Calculated properties

Al5P2As3 (Cm) by HSE03 => calculated Eg (direct) 2.361 eV
LaHg2 (P6/mmm), Ca-for-La substitution, -3% (0001) epitaxial strain, dopant fraction 1/12 by GGA-PBE => substitutional energy 0.00 eV
CoAgSiGe (Pmc21) by GGA-PBEsol => formation energy per atom -0.14 eV per atom
1T-TaS2 by r2SCAN+D3(BJ) => volume per atom 19.4 A^3/atom; vs measured: TaS2 (Fmm2): volume = 35.06 Å³/atom (diffraction)
CdCl2 (R-3m) by PBE+D3(BJ) => a 3.848 Å, lattice constant c 17.44 Å, ρ 4.083 g cm⁻³, ⟨dNN⟩ 2.648 Å, average interlayer spacing 5.814 Å; vs measured: a = 3.85, c = 17.46 Å (CdCl2 type), density = 4.047 g/cm³ (298 K, specific gravity)
InGa2Al3N6 (P3m1), Fe-for-Ga substitution (site 1 of 2), on 1 of 6 sublattice sites by GGA-PBEsol => total spin magnetic moment of the cell 4.999 μB, largest atomic spin magnetic moment 3.736 μB
Mg2CdHg3S6 (Cm) by PBEsol+D3(BJ) (remark: doubtful: it includes the strain energy of another functional's geometry) => excess enthalpy over a mechanical mixture of R3m CdHgS2 and R3m MgHgS2 1.410 meV atom⁻¹
InS (P63/mmc), sheet, thickness of 3 layers by PBE+D3(BJ) => energy of cleavage 0.30 J/m^2
Ti4Si3Ge (P2/m), Al-for-Si substitution (site 2 of 3), with 16.7% aluminum and -1% equibiaxial strain parallel to (001) in the ordered crystal's frame by GGA-PBE => D(E) averaged from about 0.4 eV below to about 0.4 eV above EF 0.643 states/eV per atom
In2Ga2P3As (Pmm2) by GGA-PBE => ρ 4.594 g cm⁻³, ⟨dNN⟩ 2.465 Å, a 4.090 Å, b-axis length 8.158 Å, lattice constant c 5.817 Å, average distance between Ga and its 4 nearest neighbours 2.441 Å
Mg2TiGeO6 (R3), Au-for-Mg substitution (site 1 of 2), on 1 of 8 sublattice sites by GGA-PBE => total spin magnetic moment of the cell 1 μB, largest atomic spin magnetic moment 0.470 μB
KNa3Se2 (P-4m2) by GGA-PBE => formation energy per atom -1.05 eV per atom
(111) W surface, film thickness 4.6 Å by GGA-PBE (remark: doubtful: it includes the strain energy of another functional's geometry) => surface energy γ 3.63 J/m^2; vs measured: W (Im-3m): mean surface energy = 2.9 J/m² (crystal-vapor)
InGaSSe (P-6m2), Pb-for-Ga substitution, with 12.5% lead by r²SCAN (remark: doubtful: the moment doesn't fit the electron count, so bands are partly filled on this k-mesh) => total spin magnetic moment of the cell 0.564 μB, largest atomic spin magnetic moment 0.083 μB
(110) ScInN2 surface (P4/mmm), film thickness 11.4 Å by PBE0 (remark: doubtful: the step to a band edge, which was taken from another method's bands, may not hold here) => IP 4.52 eV
TiSSe, Cl substituting for Se in a sheet, 1 in 12 by GGA-PBE => substitutional energy -0.86 eV
Na2Li2TeSe (R3m), Zn-for-Na substitution (next to 6 Li, 1 Se and 3 Te), with 12.5% zinc by GGA-PBE (remark: doubtful) => total spin magnetic moment of the cell 0.038 μB, largest atomic spin magnetic moment 0.018 μB
Hf2Ta3C5 (C2/m) by GGA-PBE => a 10.13 Å, b-axis length 4.547 Å, lattice constant c 7.164 Å
WMoSe2Te2 (P3m1), neutral W self-interstitial, +2.25% biaxial strain in the (0001) plane, 24-atom supercell by rev-vdW-DF2 => largest host-atom relaxation distance 0.445 Å
LiPtF6 (R-3), neutral Li interstitial, 32-atom cell by GGA-PBEsol => largest host-atom relaxation distance 0.216 Å
(110) cubic ZnS surface, film thickness 7.7 Å by LAK (remark: doubtful: it includes the strain energy of another functional's geometry) => surface energy γ 0.58 J/m^2
chalcopyrite CuAlS2 (I-42d), neutral Cu-on-Al antisite, 32-atom cell by r²SCAN (remark: doubtful: the moment doesn't fit the electron count, so bands are partly filled on this k-mesh) => total spin magnetic moment of the cell 0.585 μB, largest atomic spin magnetic moment 0.068 μB
Ag4BrCl3 (Pm-3m) by r²SCAN => formation energy per atom -0.61 eV per atom
Sb4SeTe5 (Cm), sheet, layer number N = 1 by RPBE+D3(BJ) (remark: doubtful) => IP 5.08 eV
HfTiMo2Si4 (C2/m) by r²SCAN => D(E) averaged from about 0.2 eV below to about 0.2 eV above EF 0.228 states/eV per atom
HfSSe, neutral Se monovacancy in a sheet, 36-atom host supercell by LDA => calculated largest eigenvalue gap in the neighborhood of the Fermi level 0.960 eV, calculated energy gap between occupied and unoccupied states 0.000 eV
(100) HfCoNiSi2 surface (I-4m2), film thickness 5.6 Å by GGA-PBE => D(E) averaged from about 0.2 eV below to about 0.2 eV above EF 0.940 states/eV per atom, spin polarisation of the electronic states near the Fermi level -5.20 %, largest atomic spin magnetic moment 0.289 μB
(100) rutile TiO2 surface, film thickness 4.6 Å by GGA-PBE => electron affinity 4.89 eV; vs measured: TiO2 (rutile, P42/mnm): electron affinity = 4 eV
SnGeSe2 (Pmc21), sheet, 2 layers by SCAN (remark: doubtful) => IP 4.97 eV
1T-SnS2, sheet, thickness of 2 layers by PBE+D3(BJ) => harmonic average of the effective mass of holes over crystal directions 0.438 m_e
BiSbTe3 (R3m), sheet, thickness of 3 layers by HSE06@PBE => calculated E_gap 0.56 eV
PbFCl-type PbFI, sheet, layer number N = 1 by rev-vdW-DF2 => electron affinity 4.42 eV